Calculated properties

tetragonal Cd5OSe4 in I-4m2 by M06-2X => calculated bandgap 3.70 eV
tetragonal Zr3TaV4Ge4 in I4mm by SOGGA => calculated bandgap 0.00 eV
triclinic ordered MgAg2SiSe2.5S1.5 in P1 by HSEsol => calculated bandgap 1.99 eV
tetragonal Nb5Ru in P4/mmm, +0.8% uniaxial deformation along [100] by HSE06 hybrid DFT => calculated bandgap 0.00 eV
cubic Sr2AuAs in Fm-3m by r2SCAN meta-GGA => calculated bandgap 0.75 eV
monoclinic ordered Cs1.5Rb0.5CuP in Pm, (100) plane strained biaxially by -2.4% by PBEsol+D3(BJ) => calculated bandgap 0.81 eV
cubic Sr4Cd in Pm-3m by HSE06 hybrid DFT => calculated bandgap 0.00 eV
tetragonal KAuC2 in P42/mmc, (001) plane strained biaxially by +1.2% by EV93 => calculated bandgap 2.46 eV
monoclinic YBS3 in C2/m, +2.25% (001) biaxial strain, out-of-plane dimension fixed by DD-RSH-CAM => calculated bandgap 2.65 eV
orthorhombic Cu2ZnI2Cl2 in Cmm2 by DD-r2SCANH+SOC => calculated bandgap 3.75 eV
monoclinic InAlBP3 in Cm, +1.2% uniaxial deformation along [010] by HSE06 hybrid DFT => calculated bandgap 1.29 eV
rhombohedral Hf3P4 in R-3m by HSE06 hybrid DFT => calculated bandgap 0.00 eV
ZrTaNb2 in Fm-3m by LDA (VWN) => calculated bandgap 0.00 eV
orthorhombic titanium orthosilicate in Cmmm, at 15 gigapascals by LDA+U => calculated bandgap 1.41 eV
BaSrIn4O8 in Pm by HSE06 hybrid DFT => calculated bandgap 3.61 eV
cubic ordered GaSb0.75P0.25 in P-43m, -3% uniaxial deformation along [111] by LAK => calculated bandgap 0.16 eV
trigonal BaNiZnCl6 in P312 by r2SCAN+rVV10 => calculated bandgap 2.61 eV
orthorhombic Cd2ThS4 in Cmmm, same cell size and shape as Ca2ThS4 by HSE06 hybrid DFT => calculated bandgap 1.11 eV
rhombohedral In3Al2N3As2 in R3m, at 1.5 gigapascals by r2SCAN+SOC => calculated bandgap 0.00 eV
Cu2ZnSnS4 in P-42m, -3.6% biaxial strain in the (001) plane by HSE06 hybrid DFT => calculated bandgap 1.17 eV
ScZrRhCu in F-43m, at 3 GPa by TM => calculated bandgap 0.00 eV
chalcopyrite magnesium silicon nitride in I-42d by HISS => calculated bandgap 5.48 eV; vs measured: MgSiN2 (wurtzite-type superstructure, orthorhombic, Pna21): band gap = 5.6 eV (powder, X-ray absorption and emission spectroscopy)
triclinic ordered BaAs0.25P2.75 in P1 by DSH => calculated bandgap 2.14 eV
cubic Nb6PtAu in Pm-3 by LDA (VWN) => calculated bandgap 0.00 eV